Simulation summary

| Formula | Symmetry | Theory | Remark | Energy of formation [eV/atom] | expt. |
|---|---|---|---|---|---|
| NbWHf2O8 | Cm, monoclinic | LDA | doubtful: it includes the strain energy of another functional's geometry | -3.13 | - |
| ordered In0.5Ga0.5S | R3m, rhombohedral | PBE+D2 | doubtful: it includes the strain energy of another functional's geometry | -0.52 | - |
| ordered Ge0.5Si0.5O2 | Cmmm, orthorhombic | PBE | doubtful: it includes the strain energy of another functional's geometry | -2.07 | - |
| HfTe2 | P-3m1 | PBE+D3(BJ) | - | -0.82 | - |
| AlB3N4 | Imm2, orthorhombic | LDA | doubtful: it includes the strain energy of another functional's geometry | -1.09 | - |
| ReWSe2Te2 | P-6m2, hexagonal | PBE | doubtful: it includes the strain energy of another functional's geometry | -0.01 | - |
| Ga2Al4NAs5 | P3m1, trigonal | PBE | doubtful: it includes the strain energy of another functional's geometry | -0.32 | - |
| CsCl-type iron monosilicide | - | PBE | - | -0.47 | FeSi (P213): formation enthalpy -19.2 kcal/mol, or -0.416 eV/atom (298 K, listed as formation energy) |
| TiWAl6 | C2/m, monoclinic | PBE | - | -0.29 | - |
| Fe2S3O9 | P63/m | PBE+U | - | -1.64 | - |
| Pd3Ni5Ge2Si2 | P3m1 | PBE | doubtful: it includes the strain energy of another functional's geometry | -0.35 | - |
| zirconium dialuminide | Fddd, orthorhombic | LDA | doubtful: it includes the strain energy of another functional's geometry | -0.21 | ZrAl2 (P63/mmc): formation enthalpy -162 kJ/mol (Knudsen effusion) |
| HfZrO4 | I41/a | PBEsol | - | -3.51 | - |
| In3Ga3P4Sb2 | Cm, monoclinic | PBE | doubtful: it includes the strain energy of another functional's geometry | -0.20 | - |
| ordered Ge0.5Sn0.5S0.5Se0.5 | Pmm2, orthorhombic | PET-OMAD-S (machine-learned potential) | - | -0.33 | - |
| Mg2PBr | P-6m2, hexagonal | LDA | - | -0.85 | - |
| YGa5N6 | P2/m | PBEsol | - | -0.40 | - |
| HfSnS4 | R-3m, rhombohedral | PBEsol | - | -0.71 | - |
| LaBa2NbO6 | P4/mmm, tetragonal | r2SCAN | - | -3.10 | - |
| ordered MoSe0.5Te1.5 | P3m1, trigonal | rev-vdW-DF2 | - | -0.34 | - |
| ordered Ir2Ge0.5Si0.5 | P-6m2, hexagonal | PBEsol | doubtful: it includes the strain energy of another functional's geometry | -0.16 | - |
| ScGe2SbS5 | P3m1, trigonal | LDA | - | -0.81 | - |
| tetragonal strontium hafnate | I4/mcm, tetragonal | PW91 | doubtful: it includes the strain energy of another functional's geometry | -3.50 | SrHfO3 (Pnma): formation enthalpy -426.26 kcal/mol (298 K) |
| ordered Mg0.5Zn0.5I2 | I41/amd, tetragonal | PET-MAD-S 1.6 (machine-learned potential) | - | -0.50 | - |